Simulation summary

At the PBEsol level, NbLiO3 [C2/m] (remark: doubtful: it includes the strain energy of another functional's geometry) shows an energy of formation of -2.50 eV per atom. Experiment gives NbLiO3 (rhombohedral, R3c) a formation enthalpy of -1342 kJ/mol (powder, 298 K, oxide melt solution calorimetry with thermochemical cycle). At the PET-OMat-S (machine-learned potential) level, AlTi2Hf2N3 [P-3m1] (P = 16 GPa) shows a volume of 11.7 Å³ per atom. According to PBEsol, AlScO3 [R32] (P = 2 GPa) (remark: doubtful) has a mean electron mass of 1.80 electron masses. At the SevenNet-l3i5 (machine-learned potential) level, NiPtSi2 [Pmn21] (+0.8% (100) biaxial strain) shows a volume of 13.9 Å³ per atom. At the MS2 level, GaAlP2 [R3m] shows a volume of 20.3 Å³ per atom. At the r2SCAN level, Hf2TiS6 [P-3m1] (remark: doubtful: it includes the strain energy of another functional's geometry) shows an energy of formation of -1.71 eV per atom. At the r2SCAN level, HfWSi2O8 [Pm] (remark: doubtful) shows a density of states within about 0.4 eV of the Fermi level of 0.225 states/eV per atom. According to PBEsol, MAX-phase GaTa2C has a density of states within about 0.2 eV of the Fermi level of 0.378 states/eV per atom. At the r2SCAN+D3(BJ) level, ZrTiS3Se [P3m1] (+1% uniaxial strain along [11-20]) shows an energy relative to the unstrained cell of 0.751 meV/atom and a uniaxial stress, positive in tension of 1.256 GPa. At the HSEsol level, PdPtSe4 [P21/c] (-2% [001] uniaxial strain) shows a computed band gap of 0.98 eV. According to PET-OMat-S (machine-learned potential), Al2NP [R3m] has a volume of 15.2 Å³ per atom. According to LDA, a sheet of HfTaTe4 (+2% biaxial strain in its plane) has a density of states within about 0.2 eV of the Fermi level of 0.522 states/eV per atom.